DFT results

At the DFT-PBEsol level, LaBeB$_3$O$_7$ in #7 shows an average volume per atom of 8.4 Å3/atom.
At the r2SCAN+rVV10 level, Cs$_2$Pt$_2$Bi$_2$I in #139 shows an average volume per atom of 35.9 Å3/atom.
According to HSE06+D3, LaCdI$_5$ in #12 has an average volume per atom of 36.0 Å3/atom.
In the lab, TiO2 (P42/mnm) shows a volume of 10.41 Å³/atom (diffraction). At the DFT (r2SCAN) level, titanium dioxide-II shows an average volume per atom of 10.2 Å3/atom.
According to DFT (r2SCAN), ordered BaHf$_{0.5}$Ti$_{0.5}$O$_3$ in #225 has an average volume per atom of 13.6 Å3/atom.
At the r2SCAN+rVV10 level, ammonia gallane in #160 shows an average volume per atom of 9.6 Å3/atom.
According to DFT (r2SCAN), CaNiAl$_4$ in #63 has an average volume per atom of 17.4 Å3/atom.
At the r2SCAN+rVV10 level, PdAsP in #2 shows an average volume per atom of 18.2 Å3/atom.
In experiments on RbCaF3 (Pm-3m), the volume is 17.56 Å³/atom (diffraction). According to vdW-DF3-opt2, RbCaF3 in Pnma has an average volume per atom of 17.4 Å3/atom.
In the lab, PtSe2 (P-3m1) shows a volume of 20.18 Å³/atom (diffraction). According to DFT (r2SCAN), PtSe2 in Fd-3m has an average volume per atom of 23.9 Å3/atom.
At the DFT (r2SCAN) level, YRhH in #123 shows an average volume per atom of 14.4 Å3/atom.
At the DFT (r2SCAN) level, Sr$_3$OI$_3$Cl in #2 shows an average volume per atom of 33.9 Å3/atom.
At the DFT (r2SCAN) level, Rb$_2$ScReO$_6$ in #225 shows an average volume per atom of 13.2 Å3/atom.
According to DFT (r2SCAN), NaBi3S2 in P-3m1 has an average volume per atom of 27.5 Å3/atom.
According to DFT (r2SCAN), HfTi2Sb in I-4 (no spin) has an average volume per atom of 19.8 Å3/atom.
According to vdW-DF3-opt2, chlorine nitrate in #4 has an average volume per atom of 16.0 Å3/atom.
Experimentally, LiSO3F (C2/m) has a volume of 13.50 Å³/atom (diffraction). At the r2SCAN+rVV10 level, LiSO3F in C2/m shows an average volume per atom of 12.2 Å3/atom.
At the r2SCAN+rVV10 level, ordered Hf$_{0.25}$Zr$_{0.75}$ in #221 shows an average volume per atom of 22.9 Å3/atom.
According to r2SCAN+rVV10, Na$_2$LiBi in #160 has an average volume per atom of 24.7 Å3/atom.
At the DFT (r2SCAN) level, SrTiTeO$_6$ in #149 shows an average volume per atom of 13.9 Å3/atom.
According to DFT (r2SCAN), CeOsPN in #129 has an average volume per atom of 15.7 Å3/atom.
According to DFT (r2SCAN), CsBeSb in #194 has an average volume per atom of 32.2 Å3/atom.
According to r2SCAN+rVV10, TlSnTeBr in R3m has an average volume per atom of 34.3 Å3/atom.
Experiment gives SbOF (Pnma) a volume of 16.62 Å³/atom (diffraction). According to rev-vdW-DF2, L-SbOF in Pnma has an average volume per atom of 16.8 Å3/atom.